First-principles data

Formula	Symmetry	Case	observed	Method	Remark	Result
La2YSn	P4/mmm, no. 123	-	-	PBEsol	-	volume 29 Å3/atom
GaAl3As2Sb2	P3m1, no. 156	+1.12% shear deformation between [0001] and [11-20]	-	r2SCAN	-	average distance from each atom to its closest neighbor 2.521 Å; shortest Al–neighbor distance in the first coordination shell 2.472 Å; longest Al–X distance (X = first-shell neighbor) 2.669 Å
TiV2Mn3	P4/mmm	-	-	optB88-vdW	doubtful	average DOS within approximately ±0.2 eV of the Fermi level 0.507 states/eV per atom; spin polarization ratio near the Fermi energy -44.06 %; largest atomic spin magnetic moment 0.934 Bohr magnetons
SrRuNiO6	P312, no. 149	-	-	MACE-MPA-0 (machine-learned potential)	-	volume 14 Å3/atom
CaO2	C2/c, no. 15	uniaxial strain ε = +1% along [010]	-	r2SCAN+D4	without LO-TO splitting	highest Γ-point phonon frequency 895 1/cm
Ca2NI	P63/mmc, no. 194	biaxially strained by +2% in the (10-10) plane	-	r2SCAN	-	lowest zone-center optical phonon frequency (negative if imaginary) 47.51 1/cm; average ε∞ 5.099; orientationally averaged refractive index in the long-wavelength limit 2.258
Na3WO3F3	R3, no. 146	-	-	Hartree-Fock	without LO-TO splitting	highest Γ-point phonon frequency 1045 1/cm
Ca3Al4Ga2	P-62m, no. 189	-	-	HISS	doubtful	average DOS within approximately ±0.2 eV of the Fermi level 0.258 states/eV per atom
NaInF2Cl2	P4/mmm	-	-	HSE06+BSE	-	lowest direct exciton binding energy 0.847 eV; reflectivity at 589 nm 7.461 %; refractive index at 589 nm 1.752
Rb2KTcO4	I-4, no. 82	-	-	revPBE0	-	calculated Eg 2.9 eV
Rh3Zn2Sb	P-3m1	+2% uniaxial strain along [11-20]	-	r2SCAN	-	volume 15 Å3/atom
L12 TiPd3	Pm-3m, no. 221	-	volume = 13.94 Å³/atom (diffraction)	revTPSS	-	volume 15 Å3/atom
RuIr	P3m1, no. 156	-	-	r2SCAN-L	-	average DOS within approximately ±0.2 eV of the Fermi level 0.903 states/eV per atom
KPt2Se3	R-3m, no. 166	-	-	r2SCAN	-	lowest zone-center optical phonon frequency (negative if imaginary) 52.21 1/cm
Ag4Al	Immm	at 15 GPa	-	HSE06	-	volume 15 Å3/atom
AgInCl4	I-4, no. 82	at 6 GPa	-	DD-r2SCANH	-	calculated minimum direct band gap 4.782 eV
PbZn4S3Se2	C2/m, no. 12	-	-	r2SCAN	-	formation enthalpy -0.6 eV/atom
CuGaS2	R-3m	-	-	PBEsol	-	single-crystal elastic constant C13 49.09 GPa; single-crystal elastic constant C33 296.1 GPa; single-crystal elastic constant C44 4.65 GPa; Poisson's ratio from the Hill-averaged bulk and shear moduli 0.383
ScTa2Al4	I4/mmm, no. 139	-	-	r2SCAN	-	volume 18 Å3/atom
Ni4Mg3In5	P-43m, no. 215	at the lattice parameters of Pt4Mg3In5	-	PBEsol	-	average DOS within approximately ±0.4 eV of the Fermi level 0.583 states/eV per atom
BaGeAs	P-6m2, no. 187	-	-	HSE06	doubtful	average DOS within approximately ±0.2 eV of the Fermi level 0.340 states/eV per atom; mean Fermi speed 8.149 10⁵ m/s
Y2O2Te	P-3m1	-	-	LDA	-	volume 18 Å3/atom
Cs2MgGeCl6	Fm-3m, no. 225	-	-	WC	-	volume 27 Å3/atom
Sn6S2Se3Te	P2/m, no. 10	-	-	r2SCAN	-	lowest zone-center optical phonon frequency (negative if imaginary) -83.27 1/cm